Simulation summary

| crystal | symmetry | system | method | remark | result | expt. |
|---|---|---|---|---|---|---|
| L12 TiPd3 | Pm-3m | -0.75% (111) biaxial strain | OFR2 | doubtful: the average over energy may be far from the value at the Fermi level itself, and can even change the other way | mean density of states in a window of roughly ±0.2 eV centred on E_F 0.477 states/eV per atom | - |
| Al1 In4 N4 Sb1 | R3m | - | PET-OMat-S (machine-learned potential) | without LO-TO splitting | highest optical phonon frequency at Γ 711 cm-1 | - |
| tetragonal PtS | - | pressure: 3 GPa | PBEsol | - | cell volume per atom 17.9 A^3/atom | PtS (P42/mmc) at ambient pressure: volume 18.36 Å³/atom (diffraction) |
| Al2 Ba1 Ga2 O8 Sr1 | P-3 | - | PBEsol | - | average electronic part of the relative permittivity 3.321; mean long-wavelength refractive index 1.822; birefringence Δn (n_e − n_o) -0.051 | - |
| ordered Mg0.5Hg0.5O | R-3m | - | PBEsol | - | elastic constant C13 57.45 GPa; elastic constant C33 412.2 GPa; elastic constant C44 5.20 GPa; Poisson's ratio (Voigt–Reuss–Hill average) 0.370 | - |
| 4H-SiC | P63mc | +2.4% uniaxial strain along [11-20] | r2SCAN | - | a 3.084 angstrom; c 10.06 angstrom; density ρ 3.170 g/cc; avg. NN distance r_NN 1.886 angstrom; shortest bond length from Si to its first coordination sphere 1.885 angstrom; maximum first-shell bond length around silicon 1.906 angstrom | unstrained SiC (4H, P63mc): a = 3.073, c = 10.05 Å, density 3.2 g/cm³ |
| K1 Rh1 Se2 | R3m | - | SCAN | doubtful: it includes the strain energy of another functional's geometry | E_f -0.86 eV/atom | - |
| Ir1 Ni1 W6 | Pm-3 | with the lattice vectors of Nb6IrNi | OFR2 | - | calculated bandgap energy 0.00 eV | - |
| W2Mo | Cmmm | - | PBEsol | - | resistivity ρ at 300 K 5.8 μΩ cm | - |
| Ba1 O6 P1 V1 | P312 | - | PET-OMAD-S (machine-learned potential) | - | VRH shear modulus G 48.41 GPa; Young's modulus (Voigt–Reuss–Hill average) 127.8 GPa; elastic constant C11 247.6 GPa; elastic constant C12 121.5 GPa; elastic constant C13 59.41 GPa; elastic constant C33 147.4 GPa | - |
| Ag1 Gd1 O2 | R-3m | - | r2SCAN | - | softest optical mode frequency at q = 0 (negative if unstable) 79.29 cm-1 | - |
| Al3 N2 P1 | P3m1 | - | PBEsol | - | cell volume per atom 13.2 A^3/atom | - |
| P2 Sc1 Ta1 | R-3m | with the lattice vectors of ScZrP2 | TM | - | mean density of states in a window of roughly ±0.2 eV centred on E_F 0.395 states/eV per atom; average band velocity magnitude at E_F 4.998 10⁵ m/s | - |
| Al1 Nb2 O8 Ti1 | C222 | - | PBEsol | doubtful: it relaxed to a cell whose proportions differ from the given one's by over 8% | cell volume per atom 11.8 A^3/atom | - |
| Cl2 Cs1 | I4/mmm | -1% axial strain in the [100] direction | MACE-MPA-0 (machine-learned potential) | - | strain-induced change in total energy 0.174 meV/atom; uniaxial stress (tension positive) -0.125 GPa | - |
| Al1 H2 N1 | Cm | with the lattice vectors of GaNH2 | LDA | - | calculated bandgap energy 4.11 eV | - |
| Mg1 Sc1 Zn4 | Pmmm | - | PET-OMat-S (machine-learned potential) | - | softest optical mode frequency at q = 0 (negative if unstable) 78.18 cm-1 | - |
| Bi1 Ga1 S4 | Cmmm | - | HSE06 | - | E_f 0.03 eV/atom | - |
| Mg5 Zn1 | R32 | - | LDA | - | cell volume per atom 19.7 A^3/atom | - |
| Ca1 P1 Pt1 | I41md | - | MACE-MPA-0 (machine-learned potential) | - | softest optical mode frequency at q = 0 (negative if unstable) 68.14 cm-1 | - |
| YLuZrP3 | Cmcm | - | HSE06 | - | mean density of states in a window of roughly ±0.4 eV centred on E_F 0.220 states/eV per atom; highest zone-center phonon frequency of the computed cell 338.5 cm-1; mixing enthalpy with respect to I4/mmm Y2ZrP3 and I4/mmm Lu2ZrP3 2.386 meV/atom | - |
| Al3 Hf3 Si2 Zn1 | P-62m | - | PBEsol | - | elastic constant C33 197.6 GPa; elastic constant C44 98.30 GPa; Poisson's ratio (Voigt–Reuss–Hill average) 0.279; longitudinal sound velocity v_l (polycrystalline) 5.192 km/s; transverse acoustic velocity v_T in polycrystalline form 2.876 km/s; Debye temperature (elastic) 377.1 K | - |
| ordered ZnS0.6Te0.4 | I-4m2 | - | HSE06 | - | calculated E_g^dir 2.106 eV | - |
| N3 Na1 | R-3m | R-3m symmetry prior to optimization | r2SCAN | - | a 3.587 angstrom; c 15.27 angstrom; density ρ 1.903 g/cc; avg. NN distance r_NN 1.505 angstrom; min. NN distance for Na 2.481 angstrom | a = 3.646, c = 15.223 Å (diffraction), density 1.846 g/cm³ (hexagonal, 293 K) |
| Bi1 F5 Ge1 | C2/c | - | sX-LDA | - | calculated E_g^dir 3.897 eV | - |
| Al4 Cd1 Mg1 O8 | F-43m | - | r2SCAN | - | E_f -2.96 eV/atom | - |
| Mg3 S1 Te2 | P-3m1 | +1% (10-10) biaxial strain | r2SCAN | without LO-TO splitting | highest optical phonon frequency at Γ 304 cm-1 | - |
| half-Heusler GdPdSb | - | - | HSE06 | - | calculated bandgap energy 0.26 eV | - |
| Cs1 P4 Rb1 V2 | F-43m | - | PBEsol | - | cell volume per atom 31.8 A^3/atom | - |
| Ga2 In2 N3 Sb1 | Amm2 | - | PET-MAD-S 1.6 (machine-learned potential) | - | E_f 0.07 eV/atom | - |
| ordered In0.6Ga0.4N | I-4m2 | - | WC | - | calculated E_g^dir 0.204 eV | - |
| H3BOF4 | P-1 | at 4.5 GPa | PET-OMAD-S+D3(BJ) (machine-learned potential) | without LO-TO splitting | highest optical phonon frequency at Γ 3127 cm-1 | - |